[HSE06, of the electrons alone, at long wavelengths] trigonal MgZn4S5 [P3m1]: birefringence = 0.002, refractive index = 2.192
[r2SCAN+rVV10] TlSe-type InGaTe2 [I4/mcm]: volume = 29.8 Å³/atom
[r2SCAN, Reuss's bound at 300 K] PrVO4 [I41/amd]: Reuss bulk modulus at 300 K by r2SCAN = 117.3 GPa
[Boltzmann equation in r2SCAN] monoclinic LuMoO4 [C2/c]: share of the lattice thermal conductivity that is tunnelling between modes at 300 K by the Boltzmann equation in r2SCAN = 5.73 %, mean width of the phonons, as a share of their frequency, at 300 K by the Boltzmann equation in r2SCAN = 2.20 %
[phonons alone in PBEsol, at 300 K] NbMo3 [Fm-3m]: mean free path of electrons at 300 K = 14.0 nm
[the Wannier-Mott model (on r2SCAN's masses and permittivity)] Hg2BeTe3 [Cmc21] (remark: by the Wannier-Mott model): theoretical binding energy of the exciton that the optical gap counts = 0.01 eV
[r2SCAN] orthorhombic Ca2Ni2Rh [Immm]: density = 5.44 g/cm³, energy above competing phases = 29 meV/atom, cohesive energy = 4.02 eV/atom, states at Fermi level = 0.42 per eV per atom
[PBEsol against the same mixture relaxed again] Li2NiGa [F-43m], compare: mixture: energy in PBEsol above the mixture of its competing phases = 7 meV per atom
[an index that was given by hand] ferroelectric LiTaO3 [R3c], gap: HSE06, wavelength: 193, period: 100, width: 30, height: 150 (remark: with an index that was given by hand): wire-grid extinction ratio at 193 nm = 30.4 dB, wire-grid transmittance at 193 nm = 28 %, film's refractive index n at 193 nm = 3.42, film's extinction coefficient k at 193 nm = 2.24
[r2SCAN] monoclinic Ti4C3 [C2/m]: net moment = 0.00 μB/atom
[r2SCANh, of the electrons alone, at long wavelengths] BaTi2O5 [Pnma]: birefringence = 0.014, refractive index = 2.039
[r2SCANh] rhombohedral CaCrF6 [R-3]: energy of formation = -3.35 eV/atom
[anisotropic Eliashberg theory in r2SCAN] Sc2AlSi2 [P4/mbm]: superconducting temperature by anisotropic Eliashberg theory in r2SCAN, with any correction for spin-orbit coupling = 0.0 K
[r2SCAN+U] rhombohedral NiTiF6 (10-11) surface [R-3]: surface energy = 0.59 J/m2
[TASK] orthorhombic CaNb3O6 [Immm]: theoretical excess of the least direct gap over the band gap in TASK = 0.03 eV
[r2SCAN+U, for one domain at 0 K] trigonal Ba2AlV2F11 [P32]: size of the longitudinal piezoelectric coefficient d along c = 20.5 pC/N
[r2SCAN+rVV10] monoclinic Hg3ZrSe2Cl6 [P21/c]: bulk modulus = 24 GPa
[r2SCAN] monoclinic BaAs2 [Pc]: volume = 30.2 Å³/atom; vs experimental value: volume 28.99 Å³/atom (diffraction)
[r2SCAN] triclinic Zr23S32 [P1]: bulk modulus = 85 GPa
[a fit to the RPA's screening (on r2SCAN's bands)] monoclinic Zn3Al2SeS5 [Cm]: inverse range of the screening = 1.24 Å⁻¹
[r2SCAN] orthorhombic SrCaSi [Pnma]: lattice thermal conductivity along a at 300 K by the Boltzmann equation in r2SCAN = 2.35 W/(m K), lattice thermal conductivity along b at 300 K by the Boltzmann equation in r2SCAN = 2.58 W/(m K), lattice thermal conductivity along c at 300 K by the Boltzmann equation in r2SCAN = 2.52 W/(m K), free path beyond which half of the heat is carried at 300 K by the Boltzmann equation in r2SCAN = 33.1 nm, mean lattice thermal conductivity with one isotope of each element at 300 K by the Boltzmann equation in r2SCAN = 2.50 W/(m K), share of the heat-carrying phonons' scattering that is by four-phonon collisions at 300 K by the Boltzmann equation in r2SCAN = 8.0 %
[r2SCAN+D4] rhombohedral Bi8Se3 [R-3m]: volume = 32.7 Å³/atom
[r2SCAN+rVV10] Sc3ZrO [P4/mmm]: theoretical band gap = 0.00 eV
[evGW0] orthorhombic NaAg3O2 [Ibam]: theoretical band gap = 2.09 eV
[strained cells' stresses (r2SCAN+rVV10)] monoclinic CaSnI4 [C2/m]: longitudinal modulus, as AMSET was given it = 25 GPa
[r2SCAN, at 300 K with vibrations] cubic LiAlSi [F-43m]: volume at 300 K with vibrations by r2SCAN = 17.53 Å³ per atom; vs experimental value: volume 17.38 Å³/atom (diffraction)
[Boltzmann equation in r2SCAN] ilmenite-type NaNbO3 [R-3]: share of the lattice thermal conductivity that is tunnelling between modes at 300 K by the Boltzmann equation in r2SCAN = 7.00 %, ratio of the best direction's lattice thermal conductivity to the worst's at 300 K by the Boltzmann equation in r2SCAN = 2.10, lattice thermal conductivity in its worst direction at 300 K by the Boltzmann equation in r2SCAN = 2.91 W/(m K), mean width of the phonons, as a share of their frequency, at 300 K by the Boltzmann equation in r2SCAN = 2.60 %, mean lattice thermal conductivity in r2SCAN at 300 K = 5.05 W/(m K)
[r2SCAN] pyrochlore La2Hf2O7 [Fd-3m]: energy of formation = -3.87 eV/atom
[HSE06] trigonal SiTe [P-3m1]: theoretical band gap = 0.00 eV; vs experimental value: SiTe (amorphous): optical gap 1.24 eV (mobility edge to mobility edge transition, pump-probe reflectivity)
[r2SCAN] Ca4Cu [C2/m]: bulk modulus = 21 GPa
[r2SCAN+rVV10] monoclinic Cu3HgI3 [C2/m]: bulk modulus = 15 GPa
[harmonic phonons in HSE06 (as a correction to r2SCAN's)] alpha-LiAlO2 [R-3m], element: Li: lowest optical phonon at Γ (negative if imaginary) by HSE06 = 247 cm⁻¹, highest phonon at Γ without the LO shift by HSE06 = 736 cm⁻¹, lowest phonon among the waves that double the cell (negative if imaginary) by HSE06 = 106 cm⁻¹, most imaginary phonon (negative, or 0 if there is none) by HSE06 = 0 cm⁻¹, top of the phonon spectrum by HSE06 = 859 cm⁻¹, mean phonon frequency by HSE06 = 457 cm⁻¹